1. Ni2Mn5O12 (P-1, triclinic): PBE volume 10.1 Å³/atom
2. CdAlIrS4 (Imma): PBE volume 19.6 Å³/atom
3. Ba2CuSi2O7 (P-421m, tetragonal): r2SCAN volume 15.3 Å³/atom; vs lab value: volume = 15.19 Å³/atom (diffraction)
4. RbCuFeF7 (Amm2, orthorhombic): r²SCAN+U volume 13.9 Å³/atom
5. La4Ce3O10Te2 (I4/mmm): PBE volume 18.1 Å³/atom
6. CdI2-type CoI2: r²SCAN+rVV10 volume 30.6 Å³/atom
7. Cu3MgS4 (P-4m2, tetragonal): r²SCAN+rVV10 volume 18.3 Å³/atom
8. KVO2F (Pmm2, orthorhombic): r2SCAN volume 14.2 Å³/atom
9. ordered Ba0.5Ca0.5ThO3 (Pmc21, orthorhombic): r²SCANh volume 17.0 Å³/atom
10. CuMnO3 (Cmc21, orthorhombic): r2SCAN volume 9.4 Å³/atom
11. Li2MnTeO6 (P-31c, trigonal): r²SCAN+rVV10 volume 10.1 Å³/atom
12. H2SCl2O4 (Cm, monoclinic): PBE+D3 volume 15.3 Å³/atom